Calculated properties

formula & symmetry & method & remark & result & experiment \\
\hline
Al$_{2}$S$_{3}$ (aluminium sulphide) & R-3c & HSE06 & - & calculated least direct gap 3.72 eV; density 2.91 g/cm³; energy above competing phases 37 meV/atom & density 2.36 g/cm³ (γ); Al2S3 (α, P61): band gap 4.1 eV (300 K) \\
GaZnAgTe$_{3}$ & Cm & HSE06 & - & calculated least direct gap 0.98 eV & - \\
Be$_{3}$Cs$_{11}$Ge$_{4}$F$_{13}$ & R3 & HSE06 & - & calculated least direct gap 2.62 eV; calculated band gap with spin-orbit coupling 2.51 eV & - \\
Nd$_{3}$Si$_{6}$N$_{11}$ & P4bm & HSE06 & 4f levels left out & calculated least direct gap 4.15 eV; calculated band gap with spin-orbit coupling 4.14 eV & - \\
Cs8PdI6 & I4/mmm & HSE06 & - & calculated least direct gap 1.91 eV; calculated band gap with spin-orbit coupling 1.84 eV & - \\
AlGaMgON$_{2}$ & Cmc2$_{1}$ & HSE06 & - & calculated least direct gap 3.16 eV & - \\
Ac$_{4}$O$_{3}$I$_{4}$ & Pmm2 & HSE06 & - & calculated least direct gap 1.48 eV; calculated band gap with spin-orbit coupling 0.89 eV & - \\
LiCr4Mo(CO)20(C2HNF2)3(CN)F2 & P1 & HSE06 & - & calculated least direct gap 2.52 eV & - \\
SnCa$_{6}$O$_{8}$ & Fm-3m & HSE06 & - & calculated least direct gap 4.94 eV; density 3.74 g/cm³; energy above competing phases 3 meV/atom & - \\
Ca$_{3}$Li$_{4}$Ge$_{2}$N$_{6}$ & C2/m & HSE06 & - & calculated least direct gap 3.93 eV & - \\
SnPO$_{4}$ & P2$_{1}$/c & HSE06 & - & calculated least direct gap 4.89 eV; calculated band gap with spin-orbit coupling 4.77 eV & - \\
Dy2O3 & R-3c & HSE06 & 4f levels left out & calculated least direct gap 6.01 eV & Dy2O3 (Ia-3): band gap 4.9 eV (optical edge) \\